First-principles data

When unstrained Sn4Pd (Ccce) is measured, the volume is 23.55 Å³/atom (diffraction). vdW-DF-C09 gives Sn4Pd (No. 68) ([100] axis strained uniaxially by +3%) a volume of 25 Å³/atom.
DFT-r2SCAN gives W5Nb3 (No. 229) (under biaxial strain of -2.4% in the (001) plane) a density of states within about 0.2 eV of the Fermi level of 0.443 states/eV per atom, an energy relative to the unstrained cell of 28.47 meV/atom and a mean in-plane stress, positive in tension of -11.72 GPa.
HSEsol gives VTiO4 (No. 26) a volume of 11 Å³/atom.
SevenNet-0 (machine-learned potential) gives Pb2Sr3O7 (No. 63) a highest zone-centre vibration of the computed cell of 577.9 cm⁻¹.
AM05 predicts that SbNO (Cc) (remark: doubtful: it relaxed to a cell whose proportions differ from the given one's by over 8%) has a mean electron mass of 0.56 m_e.
DFT-r2SCAN predicts that MoZr4N4 (No. 87) (under biaxial strain of +1.5% in the (001) plane) has a density of states within about 0.2 eV of the Fermi level of 0.245 states/eV per atom, an energy relative to the unstrained cell of 9.768 meV/atom and a mean in-plane stress, positive in tension of 8.040 GPa.
AM05 gives Ti2VSi2C5 (No. 156) a density of states within about 0.2 eV of the Fermi level of 0.525 states/eV per atom and a largest spin moment on one atom of 0.000 μB.
rev-vdW-DF2 gives Sn3TiSSe7 (No. 6) a density of states within about 0.4 eV of the Fermi level of 0.336 states/eV per atom.
DFT-r2SCAN predicts that indium bismuthide (No. 136) has a density of 6.603 g/cm³, a mean distance to the nearest neighbour of 2.913 Å, a lattice constant a of 8.244 Å, a lattice constant c of 4.793 Å and a mean distance from the Bi site to its 4 nearest neighbours of 2.932 Å.
DFT-r2SCAN gives Pd5Cu (Cmmm) (+1.5% biaxial strain in the (001) plane) a lattice constant a of 3.924 Å, a lattice constant b of 11.81 Å, a lattice constant c of 3.769 Å, a density of 11.32 g/cm³, a mean distance to the nearest neighbour of 2.697 Å and a shortest distance from Cu to its first shell of neighbours of 2.701 Å.
BEEF-vdW gives Cr3In (Pm-3n) a volume of 14 Å³/atom.
DFT-r2SCAN gives Mn7Pd3 (No. 12) (remark: doubtful: it relaxed to a cell whose proportions differ from the given one's by over 8%) a net moment of 2.9 μB/atom.
DFT-r2SCAN predicts that MgGeIn2Sb2O8 (Cm) has a mean distance from the Sb site to its first shell of neighbours of 2.405 Å.
r2SCAN+rVV10 gives Cu3Pt2 (No. 166) (remark: doubtful: it includes the strain energy of another functional's geometry) an energy of formation of -0.1 eV/atom.
DFT-r2SCAN gives Ni6Ru2Si3Ge (No. 6) (under biaxial strain of +1% in the (100) plane) a longest distance from Si to its first shell of neighbours of 2.579 Å and a strain normal to the (100) plane of -1.276 %.
MS-B86bl predicts that NiPd2ZrSi4 (No. 6) (remark: doubtful: it includes the strain energy of another functional's geometry) has an energy of formation of -0.5 eV/atom.